DFT results

Calculations on an isolated sheet of BrCY (C2/m) (2-layer slab) with DFT (LDA) yield an E_vac − EF of 4.94 eV.
Calculations on Al5Cu3Ni2 (P4/mmm) with SevenNet-0 (machine-learned potential) (remark: doubtful: it relaxed to a cell whose proportions differ from the given one's by over 8%; without LO-TO splitting) yield a highest optical phonon frequency at Γ of 308 cm⁻¹.
Calculations on Fe substituting for Mo in WMoSSe3 (Pmn21) (1 in 4) with r2SCAN+rVV10 yield a total spin magnetic moment of the cell of 2.003 μ_B and a largest local magnetic moment (spin contribution) of 2.739 μ_B.
Calculations on the (100) surface of Na3Sn (I4/mmm) (7.2 Å film) with PET-OMAD-S (machine-learned potential) yield a specific surface energy of 0.29 J m-2.
With DFT-PBEsol, we obtain for a neutral Bi vacancy in Bi2Al4O9 (Pbam) (30-atom cell) an avg. 1NN radial relaxation around the defect (+ outward, − inward) of 0.222 Å and a displacement d_max of the most displaced host atom of 0.535 Å.
With DFT-PBE, we obtain for a P dopant on a S site in Hf2S (P63/mmc) (1-in-8 replacement) an electronic DOS in a window of about ±0.4 eV centered on the Fermi energy of 0.369 states/eV per atom.
In experiments on CuO6Sr2W (I4/m), the volume is 12.40 Å³/atom (diffraction). With vdW-DF-cx, we obtain for double perovskite CuO6Sr2W (remark: doubtful) a V/N of 12.4 A^3/atom.
Calculations on a (010)-oriented surface of AlAs3Ga2 (Imm2) (thickness t = 6.0 Å) with DFT-PBE yield an electron affinity χ of 4.95 eV.
Calculations on Ba2CaZr3O9 (Amm2) with DFT-PBE yield a conduction-band effective mass of 0.65 m0.
Calculations on a Zn dopant on a Pt site in Cu3Au-type Cu3Pt (1-in-8 replacement) with DFT (LDA) (remark: doubtful: it includes the strain energy of another functional's geometry) yield a substitution energy of -0.09 eV.
With DFT-PBEsol, we obtain for a (11-20)-oriented surface of CHfNZr (R3m) (thickness t = 4.9 Å) an average distance from each atom to its closest neighbor of 2.185 Å, a film thickness t from the outermost nuclear positions of 3.296 Å and a min. internuclear distance of 2.141 Å.
With LAK, we obtain for a (11-20)-oriented surface of ordered CdS0.5Se0.5 (P3m1) (thickness t = 8.4 Å) (remark: doubtful: it includes the strain energy of another functional's geometry) a specific surface energy of 0.40 J m-2.
In the lab, O2Zr (Pca21) shows a volume of 11.28 Å³/atom (diffraction). With r2SCAN+rVV10, we obtain for ferroelectric orthorhombic O2Zr a V/N of 11.3 A^3/atom.
Calculations on the (100) surface of LaIrNiAs2 (P4/nmm) (8.7 Å film) with DFT (r2SCAN) yield an electronic DOS in a window of about ±0.2 eV centered on the Fermi energy of 0.609 states/eV per atom.
Calculations on the (111) surface of cubic BaCl2 (Fm-3m) (17.1 Å film) with DFT-PBE yield an average distance from each atom to its closest neighbor of 3.184 Å, a film thickness t from the outermost nuclear positions of 14.98 Å and a min. internuclear distance of 3.167 Å.
With GW (G0W0@PBE), we obtain for AlBNP (P3m1) a calculated band gap of 2.19 eV.
In the lab, bulk GaO6SbSr2 (I4/m) shows a band gap of 3.52 eV (powder, 295 K, diffuse reflectance). With DFT-PBEsol, we obtain for a (100)-oriented surface of tetragonal double perovskite GaO6SbSr2 (thickness t = 8.3 Å) a calculated band gap of 1.20 eV.
With PET-OMat-S (machine-learned potential), we obtain for a neutral Si vacancy (site 3 of 4) in ordered Sn0.2Si0.8C (P3m1) (30-atom cell, μi = μi(pure element)) a formation energy of 7.13 eV.
With HSE06@PBE, we obtain for the (11-20) surface of Ga3P2As (P3m1) (3.9 Å film) a calculated band gap of 2.44 eV.
Calculations on a neutral Pb vacancy (site 3 of 3) in O9Pb3Ti2Zr (P4mm) (30-atom simulation cell) with DFT-PBE (remark: doubtful: the moment doesn't fit the electron count, so bands are partly filled on this k-mesh) yield a total spin magnetic moment of the cell of 0.905 μ_B and a largest local magnetic moment (spin contribution) of 0.117 μ_B.
With DFT-PBE, we obtain for the (10-10) surface of NiAs-type CrSb (P63/mmc) (13.9 Å film) an average distance from each atom to its closest neighbor of 2.724 Å, a film thickness t from the outermost nuclear positions of 12.73 Å and a min. internuclear distance of 2.710 Å.
Calculations on an isolated sheet of BiSbSe3 with DFT (LDA) yield an IP of 5.89 eV.
With DFT-PBE, we obtain for a (001)-oriented surface of scheelite LaNbO4 (thickness t = 11.5 Å) an electron affinity χ of 2.94 eV.
Calculations on Mg6SSeTe4 (C2/m) with DFT-PBEsol (remark: doubtful: the cell and its end members may not have kept one structure) yield an alloy formation enthalpy from the Immm parent compounds Mg3SeTe2 and Mg3STe2 of 0.580 meV per atom.